Computed values

compound; space group; case; experiment; functional; remark; result
lithium niobite (LiNbO₂); -; (112̄0) face, t_film = 4.3 Å; -; PBE; doubtful: it includes the strain energy of another functional's geometry; specific surface energy 2.28 J m⁻²
TiSiO4; P321; N substituting for O (next to 1 Si and 1 Ti), 12.5% N; -; PBEsol; -; "theoretical largest energy gap near the Fermi level 2.691 eV; theoretical energy gap between occupied and unoccupied states 0.000 eV"
SnCO4; I-4; -; -; PBE; -; average volume per atom 13.1 Å³/atom
monoclinic GaAlO3; C2/m; (100) surface, 17.3 Å film; -; RPBE; doubtful: it includes the strain energy of another functional's geometry; specific surface energy 0.57 J m⁻²
MgHg₂S₂Se; No. 156; (112̄0) face, t_film = 8.4 Å; -; PBEsol; -; specific surface energy 0.30 J m⁻²
SiGe₃C₄; -; nanosheet; -; PET-MAD-S 1.6 (machine-learned potential); -; average in-plane Young's modulus Y2D 149.5 N/m
rock-salt PbS; No. 225; (001) face, t_film = 14.6 Å; -; PBE; doubtful: it includes the strain energy of another functional's geometry; specific surface energy 0.24 J m⁻²
BaSrHfTiO6; F-43m; -; -; vdW-DF-cx; -; "theoretical largest energy gap near the Fermi level 2.388 eV; theoretical energy gap between occupied and unoccupied states 2.388 eV"
TaAlB4; Pmmm; neutral B vacancy (site 1 of 2), 24-atom cell; -; PBEsol; -; electronic DOS in a window of about ±0.4 eV centered on the Fermi energy 0.146 states/eV per atom
Na₂Li₄InSb; No. 166; -; -; PBE; doubtful: it includes the strain energy of another functional's geometry; formation energy per atom -0.36 eV/atom
InTe; No. 194; nanosheet, 2 monolayers; InTe (P63/mmc): band gap = 1.8 eV (film, 2 layers, scanning tunnelling spectroscopy); HSE06@PBE; -; theoretical minimum direct band gap 1.615 eV
CoPdSi₂; No. 4; -; -; PET-MAD-S 1.6 (machine-learned potential); -; average volume per atom 12.3 Å³/atom
BiScInSbTe₆; -; nanosheet; -; r²SCAN; doubtful; E_vac − E_VBM 5.32 eV
In₃AsSb₂; No. 119; (100) face, t_film = 9.1 Å; -; LDA; -; conduction band minimum below the vacuum level 4.25 eV
TiSi; No. 65; (100) face, t_film = 5.5 Å; -; r²SCAN; -; vacuum work function 3.98 eV
stishovite (SiO₂); No. 136; (001) face, t_film = 4.0 Å; SiO2 (amorphous): ionisation energy = 9.4 eV; PBE; -; E_vac − E_VBM 7.02 eV
rock-salt TlBr; No. 225; (001) face, t_film = 13.5 Å; -; optB88-vdW; -; E_vac − E_VBM 5.57 eV
HfW₂NbO₈; No. 10; Vac(W)×, 24-atom supercell, referenced to the pure elements; -; PBEsol; -; formation energy E_f 0.73 eV
CdHgZn2S4; P3m1; (11-20) surface, 10.0 Å film; -; PBE; -; "average distance from each atom to its closest neighbor 2.390 Å; geometric slab thickness excluding atomic radii 8.828 Å; minimum atomic pair distance r_min 2.265 Å"
rhombohedral BiAlO₃; -; Hᵢ×, periodic cell with 40 atoms; -; PBEsol; -; largest displacement of a host atom 0.190 Å
MgLuIn3Ga3; P-4m2; neutral Mg-on-Lu antisite, 32-atom cell, from the pure elements; -; PBEsol; doubtful; formation energy E_f 1.33 eV
TiOBr; -; Pt(Ti) in a sheet, Pt doping level: 12.5%; -; r²SCAN; doubtful: the average over energy may be far from the value at the Fermi level itself, and can even change the other way; electronic DOS in a window of about ±0.4 eV centered on the Fermi energy 0.443 states/eV per atom
NbMo₂; No. 69; -; -; RPBE; -; "electronic DOS in a window of about ±0.2 eV centered on the Fermi energy 0.524 states/eV per atom; average band velocity magnitude at EF 8.081 10⁵ m/s"
NiZnSe₂; No. 166; (112̄0) face, t_film = 7.2 Å; -; LDA; -; vacuum work function 4.99 eV
NbRh; P4/mmm; Zr substituting for Nb, 1 in 16; -; PBEsol; -; electronic DOS in a window of about ±0.4 eV centered on the Fermi energy 0.845 states/eV per atom
HfZr₂N₃; No. 164; (101̄0) face, t_film = 8.3 Å; -; LDA; -; vacuum work function 3.56 eV
rutile-type ZnF₂; -; Fᵢ×, periodic cell with 24 atoms; undoped ZnF2 (P42/mnm): band gap = 7.0 eV; HSE06; -; "theoretical largest energy gap near the Fermi level 3.146 eV; theoretical energy gap between occupied and unoccupied states 2.889 eV; total spin moment per cell 1 μB; maximum local spin moment 0.464 μB"
FeAlF₅; No. 71; (100) face, t_film = 3.6 Å; -; RPBE; -; E_vac − E_VBM 4.76 eV
Sb₄Se₃Te₃; No. 12; nanosheet, 1 monolayer; -; PBE+D3(BJ); -; conduction band minimum below the vacuum level 4.46 eV
MoB; No. 141; (110) face, t_film = 5.5 Å; -; LDA; -; "average distance from each atom to its closest neighbor 2.024 Å; geometric slab thickness excluding atomic radii 4.329 Å; minimum atomic pair distance r_min 1.788 Å"
BaSb₂O₆; No. 162; (112̄0) face, t_film = 5.4 Å; -; r²SCAN; -; conduction band minimum below the vacuum level 3.19 eV
RbLaS₂; No. 166; (112̄0) face, t_film = 8.5 Å; -; PBEsol; -; specific surface energy 0.63 J m⁻²